crystal	space group	case	functional	remark	calculated bandgap [eV]	experiment
K3La2TbS6	C2/m	-	DFT-PBEsol	-	0.3	-
ordered Mg0.75Zn1.25Ge	P-43m	-	N12-SX	-	0.0	-
BiPS	P1	-	RS-DDH	doubtful: the cells may differ in a second way, such as a distortion that only some of them made, so their differences needn't come from the stated change	0.8	-
GaAl2N3	Imm2	-	DFT (LDA)	-	3.2	GaAl2N3 (alloy, P63mc): band gap 4.87 eV (film, optical transmittance and reflectance)
Sr2Sc2O2S3	C2/m	-	hybrid DFT (HSE06)	-	3.0	-
BaLaAg2Sb2	P-3m1	-	DFT-PBEsol	-	0.0	-
BaSn3Te4	Cmmm	-	hybrid DFT (HSE06)	-	0.7	-
Mg4Te5O3	R3	-	DFT (r2SCAN)	-	0.4	-
1T-platinum disulphide	-	sheared by +1.12% between the [1-100] and [0001] axes	rVV10	-	0.3	unstrained PtS2 (P-3m1): band gap 0.95 eV
Ga3Bi3TeSe5	Cm	-	DFT-PBEsol	-	0.0	-
Hf4SeS	P-6m2	-	hybrid DFT (HSE06)	-	0.0	-
Lu5In	P4/mmm	-	hybrid DFT (HSE06)	-	0.0	-
W5Ru3	P4/mmm	-	HSEsol	-	0.0	-
HfZr2SiC4	P3m1	(11-20) in-plane biaxial strain of +0.75%	DFT (LDA)	-	0.5	-
InAl2BN4	P-42m	at 10 GPa	r2SCAN50	-	6.5	-
ScNi4Au	F-43m	-	WC	-	0.0	-